| Formula | Symmetry | Case | Functional | Result | lab value |
|---|---|---|---|---|---|
| CuPt-ordered InGaP2 | R3m | (11-20) surface, 8.0 Å film | rSCAN | electron affinity 4.0 eV | - |
| ordered Al0.5Ga0.5Se0.5S0.5 | - | isolated sheet | PBEsol | highest zone-centre vibration of the computed cell 436.9 cm⁻¹; energy of mixing from Ga2SeS and Al2SeS as such sheets -27.51 meV/atom | - |
| ZnGeN2 | P21/c | (010) surface, 9.6 Å film | HSE06@PBE | theoretical smallest direct gap 2.905 eV | bulk ZnGeN2 (Pna21): band gap = 3.4 eV (direct) |
| CdInAlO4 | #160 | neutral point defect V_O (site 2 of 4), pure-element reservoirs, 28-atom supercell | MACE-MPA-0 (machine-learned potential) | defect formation energy 4.4 eV | - |
| Ba3Al2Si2 | Immm | (010) surface, 10.2 Å film | PBE | work function 2.7 eV | - |
| monoclinic HfO2 | #14 | (001)-oriented surface, 10.5 Å thick layer | PBE | electron affinity 2.9 eV | HfO2 (phase not stated): electron affinity = 2.5 eV |
| NiAs-type MoN | P63/mmc | - | PBEsol | volume 10 Å³/atom | MoN (P63mc): volume = 10.01 Å³/atom (diffraction) |
| Ti2NbAl3 | #164 | (10-10)-oriented surface, 3.9 Å thick layer | PET-MAD-S 1.6 (machine-learned potential) | surface energy 2.0 J/m2 | - |